First-principles data

Within rev-vdW-DF2, rhombohedral graphite (C) [R-3m] is found to have a volume of 8.7 Å³ per atom. Experimentally, it has a volume of 8.74 Å³/atom (diffraction).

the (11-20) ordered In0.5Ga0.5Sb surface [P3m1] (8.9 Å film) was studied in HSE03, where its calculated band gap equals 1.32 eV. When bulk In0.5Ga0.5Sb (alloy, F-43m) is measured, the band gap is 0.43 eV.

Within r2SCAN+rVV10, the (100) AlTi surface [P4/nmm] (8.4 Å film) is found to have a work function of 3.87 eV.

Within optB88-vdW, Se-site P in SnZrS2Se2 [P2/m] (25% P) (remark: doubtful) is found to have a density of states within about 0.4 eV of the Fermi level of 0.349 states/eV per atom.

Within PET-OMAD-S (machine-learned potential), a neutral W vacancy (next to 2 Ge and 8 Si) in W3Ge2Si4 [Fmm2] (27-atom cell, from the pure elements) is found to have a formation energy of 3.17 eV.

the (11-20) ordered Zr0.5Ti0.5C surface [R-3m] (9.6 Å film) was studied in GGA-PBEsol, where its surface energy equals 3.57 J/m².

NbKO3 [Amm2] was studied in PET-MAD-S 1.6 (machine-learned potential), where its volume equals 13.1 Å³ per atom. As measured, it has a volume of 12.94 Å³/atom (diffraction).

Within r²SCAN, a neutral Mg-on-Sn antisite in MgSnN2 [R3m] (28-atom cell) (remark: doubtful) is found to have a largest spin moment on one atom of 0.755 μB.

umangite (Cu3Se2) was studied in r²SCAN, where its calculated band gap equals 0.00 eV.

Within revPBE, the (0001) surface of C40 NbSi2 [P6222] (6.6 Å film) (remark: doubtful: it includes the strain energy of another functional's geometry) is found to have a surface energy of 2.11 J/m².

the (010) Cr2Nb2CN surface [P2_1/m] (6.1 Å film) was studied in r²SCAN, where its work function equals 3.74 eV.

SiO2 [Pna2_1] was studied in GGA-PBEsol, where its formation energy equals -2.89 eV per atom. Experimentally, SiO2 (amorphous) has a formation enthalpy of -903.49 kJ/mol (298.15 K).

Al3As2Sb [P3m1] was studied in r²SCAN, where its calculated widest gap near the Fermi level equals 1.050 eV and its calculated gap between filled and empty levels equals 1.050 eV.

A neutral missing S atom (site 4 of 4) in ordered CdS0.5Se0.5 [Pm] (32-atom cell) was studied in GGA-PBE, where its mean outward shift of the defect site's first shell of neighbours equals -0.217 Å and its largest shift of a host atom equals 0.800 Å.

ordered AlP0.5As0.5 [P-4m2] was studied in GGA-PBE, where its lattice constant a equals 3.974 Å and its lattice constant c equals 11.22 Å.

Within HSEsol, N-site C (next to 3 Al) in V3Al3N8 [R3] (6.25% C) (remark: doubtful: the step to a band edge, which was taken from another method's bands, may not hold here) is found to have a calculated widest gap near the Fermi level of 0.768 eV and a calculated gap between filled and empty levels of 0.000 eV.